{"compound": "Cs₂CdSnO₄", "space_group": "I4̄, No. 82", "method": "r2SCAN", "theoretical electronic band gap [eV]": 2.46}
{"compound": "LiYb2InGe2", "space_group": "Pnma", "method": "r2SCAN", "theoretical electronic band gap [eV]": 0.00}
{"compound": "Ga₂Te₅", "space_group": "C2/m, No. 12", "measured": "Ga2Te5 (I4/m): smallest direct gap 1.36 eV (film, optical absorption corrected for scattering)", "method": "GW (G0W0 from r2SCAN)", "theoretical electronic band gap [eV]": 0.91}
{"compound": "YBiRu2O7", "space_group": "Imma", "method": "r2SCAN", "theoretical electronic band gap [eV]": 0.13}
{"compound": "HfCo₄Pd", "space_group": "F4̄3m, No. 216", "method": "HSE06", "theoretical electronic band gap [eV]": 0.00}
{"compound": "Sb₄As₃", "space_group": "R3̄m, No. 166", "method": "HSE06", "theoretical electronic band gap [eV]": 0.00}
{"compound": "Y₂PtGe₂", "space_group": "P4/mbm, No. 127", "method": "r2SCAN", "theoretical electronic band gap [eV]": 0.00}
{"compound": "NaSiON", "space_group": "Pca2₁, No. 29", "method": "HSE06", "theoretical electronic band gap [eV]": 5.64}
{"compound": "Sr2CaWO6", "space_group": "Fm-3m", "measured": "Sr2CaWO6 (P21/c): optical gap 3.6 eV (at room temperature, from the onset of optical absorption)", "method": "GW (G0W0 from r2SCAN)", "theoretical electronic band gap [eV]": 4.87}
{"compound": "Rb2CdGeBr6", "space_group": "R-3", "method": "HSE06", "theoretical electronic band gap [eV]": 2.19}
{"compound": "Mg₄HfIn₅", "space_group": "P4/mmm, No. 123", "method": "r2SCAN", "theoretical electronic band gap [eV]": 0.00}
{"compound": "PbRuTeO6", "space_group": "P312", "method": "r2SCAN", "theoretical electronic band gap [eV]": 0.53}
{"compound": "BiInNbO₆", "space_group": "P4₂nm, No. 102", "method": "HSE06", "theoretical electronic band gap [eV]": 0.00}
{"compound": "HgTiCl₃", "space_group": "P1̄, No. 2", "method": "HSE06", "theoretical electronic band gap [eV]": 0.53}
{"compound": "C₁₃H₁₃NO₂", "space_group": "P2₁, No. 4", "method": "r2SCAN+rVV10", "theoretical electronic band gap [eV]": 2.90}
{"compound": "Y₂PdGe", "space_group": "Amm2, No. 38", "method": "r2SCAN", "theoretical electronic band gap [eV]": 0.00}
{"compound": "Na₂TlSbF₆", "space_group": "R3, No. 146", "method": "HSE06", "theoretical electronic band gap [eV]": 5.36}
{"compound": "LiMn2I6", "space_group": "P-31m", "method": "r2SCAN+U+rVV10", "theoretical electronic band gap [eV]": 0.00}
{"compound": "WBr₂Cl₂", "space_group": "C2/m, No. 12", "method": "HSE06", "theoretical electronic band gap [eV]": 1.14}
{"compound": "Tl₂UCl₆", "space_group": "C2/m, No. 12", "method": "HSE06", "theoretical electronic band gap [eV]": 3.19}
{"compound": "Ca₈Y", "space_group": "I4/mmm, No. 139", "method": "r2SCAN", "theoretical electronic band gap [eV]": 0.00}
{"compound": "Ba₃Fe₂InO₈", "space_group": "P3̄m1, No. 164", "method": "r2SCAN+U", "theoretical electronic band gap [eV]": 0.09}
{"compound": "CaSc₆Se₈", "space_group": "Fm3̄m, No. 225", "method": "HSE06", "theoretical electronic band gap [eV]": 0.00}
{"compound": "LiBaLaTe3", "space_group": "Cmcm", "method": "HSE06", "theoretical electronic band gap [eV]": 1.74}
{"compound": "CaPbLa₂O₆", "space_group": "R3, No. 146", "method": "HSE06", "theoretical electronic band gap [eV]": 3.78}
{"compound": "La7OsCl12", "space_group": "R-3", "method": "HSE06", "theoretical electronic band gap [eV]": 0.31}
{"compound": "RbHgMnCl₅", "space_group": "C2/c, No. 15", "method": "HSE06", "theoretical electronic band gap [eV]": 3.03}
{"compound": "SiH₂Se", "space_group": "Pnna, No. 52", "method": "HSE06", "theoretical electronic band gap [eV]": 3.95}
{"compound": "olivine-type LiLuSiO₄", "method": "HSE06", "theoretical electronic band gap [eV]": 6.61}
{"compound": "Ca₄N₂S", "space_group": "Cmcm, No. 63", "method": "HSE06", "theoretical electronic band gap [eV]": 1.90}
{"compound": "AgPSe₄", "space_group": "P1̄, No. 2", "method": "r2SCAN+rVV10", "theoretical electronic band gap [eV]": 0.59}
{"compound": "Na3PuO4(O2)", "space_group": "P21/c", "method": "HSE06", "theoretical electronic band gap [eV]": 2.52}